Computed values

SevenNet-l3i5 (machine-learned potential) run on tetragonal Ta3Mo3N4 in P4mm finished: V/N = 11.8 Å3/atom
rVV10 run on monoclinic Sn2Ge2SSe3 in Pm, Tl_Sn defect (site 1 of 4), 12.5% Tl doping finished: lattice parameter a = 8.906 Å, cell length b = 4.042 Å, cell length c = 11.62 Å, average distance from the dopant site to its 3 nearest neighbors = 3.098 Å, volumetric strain based on volume per atom = -0.301 %
RPBE run on BAlN2 in Pmn21, (010) surface, 5.0 Å film finished: vacuum work function = 4.51 eV
DFT (PBEsol) run on rhombohedral NaBiS2 in R-3m, (11-20) slab, d_slab = 4.0 Å finished: theoretical energy gap = 2.30 eV [measured: NaBiS2 (alloy, Fm-3m): band gap 1.4 eV (nanostructure, optical absorption)]
DFT (r2SCAN) run on trigonal Al3NPAs in P3m1, Te_P defect, 1/4 substitution finished: lattice parameter a = 3.711 Å, cell length c = 9.161 Å, average distance from the dopant site to its 4 nearest neighbors = 2.603 Å, volumetric strain based on volume per atom = 3.658 %
DFT (PBE) run on NaCl-type InP, (0 0 1) slab, d_slab = 8.2 Å finished: surface energy = 0.40 J/m^2 [measured: InP (F-43m): surface energy 0.86 J/m² ((110) face, fracture surface energy)]
PBE+D3 run on α-SnO in P4/nmm, sheet, 1 layer finished: ionisation energy = 5.42 eV [measured: SnO (P4/nmm): ionisation energy 4.65 eV (film, p-type, measured in air, photoelectron spectroscopy in air)]
BLYP run on tetragonal Hf2TiC3 in I4/mmm, H_i^{×} defect, 30-atom supercell, referenced to the pure elements (remark: doubtful: it includes the strain energy of another functional's geometry) finished: E_form = 1.04 eV